[r2SCAN+U] Cl6MnTlW in P-6, No. 174: E_f = -1.2 eV atom⁻¹
[r2SCAN] Lu2Ru3Zn3 in R-3m, No. 166: E_f = -0.2 eV atom⁻¹
[r2SCAN] Ba2CuMn2P3 in P63/mmc, No. 194: E_f = -0.9 eV atom⁻¹
[r2SCAN+U] AsCoO4 in Pmn21, No. 31: E_f = -1.2 eV atom⁻¹
[r2SCAN] Co3CrNaS5 in R3m, No. 160: E_f = -0.8 eV atom⁻¹
[r2SCAN+U] O5ScV3 in Cm, No. 8: E_f = -2.7 eV atom⁻¹
[r2SCANh] mercuric sulfate (HgSO4) in C2, No. 5: E_f = -1.1 eV atom⁻¹ [measured: HgSO4 (Pmn21): formation enthalpy = -707.4 kJ/mol (powder, standard thermochemical table)]
[r2SCAN] O6ReSr2Zr in I4/m, No. 87: E_f = -3.0 eV atom⁻¹